formula, space group, system, method, remark, result, expt.
W, Im-3m, -, AM05, -, average DOS within approximately ±0.2 eV of the Fermi level 0.438 states/eV per atom; average v_F 8.404 10⁵ m/s, -
zinc metasilicate, R32, "neutral Zn-site vacancy, pure-element reservoirs, 40-atom supercell", GGA-PBEsol, -, ΔE_f 4.5 eV, -
O3-NaCoO2, R-3m, "(11-20) surface, 5.9 Å film", GGA-PBE, -, valence band maximum below the vacuum level 3.4 eV, -
Ta4NbVN6, P-6, -, r²SCAN, -, E_f -1.3 eV/atom, -
4H-germanium, -, "(0001) face, 20.0 Å film with H-terminated surfaces", GGA-PBEsol, doubtful: the gap is so narrow that the bands may be crossed or inverted, theoretical minimum vertical band gap 0.083 eV, -
MgZnO2, Pmmm, "Cu substituting for Mg (site 1 of 2), 1 in 12", GGA-PBEsol, -, theoretical largest gap near E_F 0.771 eV; theoretical energy gap between occupied and unoccupied states 0.178 eV, "MgZnO2 (alloy, P63mc): band gap = 4.5 eV (film)"
hafnium germanate, Cmmm, -, GGA-PBEsol, -, theoretical band gap E_g 1.6 eV, -
Al2NP, R3m, -, HSE, -, theoretical energy gap between occupied and unoccupied states 0.160 eV, -
GeBiInSe4, -, nanosheet, GGA-PBE, -, valence band maximum below the vacuum level 5.7 eV, -
SnSiO4, P2, "neutral interstitial Li, supercell size: 36 atoms", GGA-PBEsol, -, theoretical largest gap near E_F 1.948 eV; theoretical energy gap between occupied and unoccupied states 0.000 eV, -
cuprostibite (dicopper antimonide), -, "neutral interstitial N, supercell size: 24 atoms", PBE+D3(BJ), -, average DOS within approximately ±0.4 eV of the Fermi level 0.328 states/eV per atom, -
V2RuCoSi2, Pmn2_1, -, GGA-PBE, -, volume per atom 13 Å3/atom, -
AlSb, F-43m, "(110) surface, 13.2 Å film", PBEsol+D3(BJ), doubtful: it includes the strain energy of another functional's geometry, surface formation energy 0.8 J m⁻², -
Na2CuInP2, P-4m2, "(001) face, 14.2 Å thin film", GGA-PBE, -, average nearest-neighbor distance 2.737 Å; height difference between the highest and lowest nuclei in the film 12.05 Å; shortest nearest-neighbor distance 2.583 Å, -
rhombohedral graphite (C), R-3m, "sheet, 4 layers", rVV10, doubtful, cleavage energy 0.5 J m⁻², -
Ga3SbS4, I4/mmm, "(100) face, 8.1 Å thin film", GGA-PBEsol, doubtful, average DOS within approximately ±0.2 eV of the Fermi level 0.410 states/eV per atom, -
Au3Ag3Sn2, P-6m2, "Bi replacing Sn (site 1 of 2), 16.7% Bi doping", GGA-PBEsol, doubtful, average DOS within approximately ±0.4 eV of the Fermi level 0.318 states/eV per atom, -
Ti2IrCo2Al, Amm2, "(010) face, 3.8 Å thin film", GGA-PBEsol, -, electron work function 4.1 eV, -
InGaTe2, -, "neutral In-site vacancy in a sheet, supercell size: 36 atoms", PBE+D4, doubtful, electron work function 4.7 eV, -
Ta2NbSi6, C222, "(001) face, 13.1 Å thin film", GGA-PBEsol, -, electron work function 4.2 eV, -
SnPt2Se6, R-3, -, PET-OMat-S (machine-learned potential), doubtful: it includes the strain energy of another functional's geometry, "E_mix (ref. PtSe2 and SnSe2, both P-3m1) -14.84 meV per atom", -
PdZnAl4, I422, "(100) face, 9.3 Å thin film", LDA, doubtful, average DOS within approximately ±0.2 eV of the Fermi level 0.342 states/eV per atom, -
MgZnSe2, P3m1, "(11-20) face, 10.4 Å thin film", MACE-MPA-0 (machine-learned potential), -, surface formation energy 0.4 J m⁻², -
elemental magnesium, Im-3m, -, r²SCAN+D3(BJ), -, volume per atom 22 Å3/atom, Mg (P63/mmc): volume = 23.79 Å³/atom (diffraction)
β-Sn3N4, P63/m, -, SevenNet-l3i5 (machine-learned potential), -, single-crystal elastic constant C44 31.48 GPa, -
ScGe2NbO8, I-4, -, r²SCAN, -, theoretical largest gap near E_F 3.414 eV; theoretical energy gap between occupied and unoccupied states 3.414 eV, -
MgP2SnS6, -, "Hg replacing P in a sheet, 1 of 6 replaced", GGA-PBEsol, doubtful, ΔE_sub 2.4 eV, -
columbium carbide, -, "(001) slab, thickness ~11 Å, Hf replacing the outermost Nb atoms", r²SCAN, -, electron work function 3.3 eV, -
SnSiGe2S4Se4, Pm, "neutral S-site vacancy (next to 1 Ge and 2 Si), pure-element reservoirs, 24-atom supercell", PBE+D3(BJ), -, ΔE_f 1.3 eV, -
AgCu, P3m1, -, GGA-PBEsol, -, frequency of the lowest Γ-point optical mode (negative values denote imaginary frequencies) 56.52 1/cm, -
SnSiC2, P3m1, "neutral antisite C on the Si sublattice (site 3 of 3), pure-element reservoirs, 36-atom supercell", GGA-PBEsol, -, ΔE_f 4.9 eV, -
wurtzite aluminum monophosphide, P6_3mc, "(10-10) face, 10.0 Å thin film", GGA-PBEsol, -, valence band maximum below the vacuum level 5.7 eV, -